Simulation summary

## Ba4 K1 O1 Sb3 [I4/mcm, No. 140]
HSE06 results
theoretical E_g^dir: 1.70 eV

## LiCl (lithium chloride) [F-43m, No. 216]
HSE06 results
theoretical E_g^dir: 7.38 eV
measured: LiCl (NaCl structure, Fm-3m): band gap 9.4 eV

## As1 O1 Y1 Zn1 [R-3m, No. 166]
HSE06 results
theoretical E_g^dir: 1.57 eV
measured: As1 O1 Y1 Zn1 (P4/nmm): band gap 1.9 eV (optical)

## As1 Cs1 Sr1 [P4/nmm, No. 129]
HSE06 results
theoretical E_g^dir: 1.80 eV